Simulation summary

At the optB86b-vdW level, V2GaC MAX phase (ε_biax = +3% in the (0001) plane) shows a mean density of states in a window of roughly ±0.2 eV centred on EF of 0.605 states/eV per atom, an E_strain of 20.23 meV per atom and a mean in-plane stress (negative in compression) of 8.747 GPa. At the evGW0@PBEsol level, YNaSSe [Cmmm, orthorhombic] shows a calculated Eg of 3.1 eV. According to HSE06 hybrid DFT, TiTa4Mo [P-1, triclinic] has a calculated Eg of 0.0 eV. At the GGA-PBEsol level, NaPt2Se3 [R-3m, rhombohedral] (remark: doubtful: two programs disagree under PBEsol) shows an average lattice thermal conductivity at 300 K of 2.755 W m⁻¹ K⁻¹ and a mean phonon thermal conductivity κph at 300 K, excluding phonon-isotope scattering of 2.808 W m⁻¹ K⁻¹. According to PBEsol+D3, fluorite-type barium bromide has an average volume per atom of 36 Å³ per atom. Experimentally, BaBr2 (Pnma) has a volume of 33.90 Å³/atom (diffraction). According to rVV10, Sb4Se3 [R-3m, rhombohedral] (ε_[1-100] = +1%, uniaxial) (remark: without LO-TO splitting) has an ω_max(Γ) of 180 cm^-1. According to r2SCAN meta-GGA, HfZr2MoN4 [P2/m] has an avg. NN distance at the Mo site (6 neighbors) of 2.280 Å. According to HISS+SOC, NbRu3B [Pm-3m, cubic] has a Poisson's ratio from the Hill-averaged bulk and shear moduli of 0.227, a vL (polycrystal) of 7.575 km s⁻¹, a transverse sound velocity vt of the polycrystalline aggregate of 4.503 km s⁻¹ and a Debye temperature from elastic wave velocities of 633.2 K.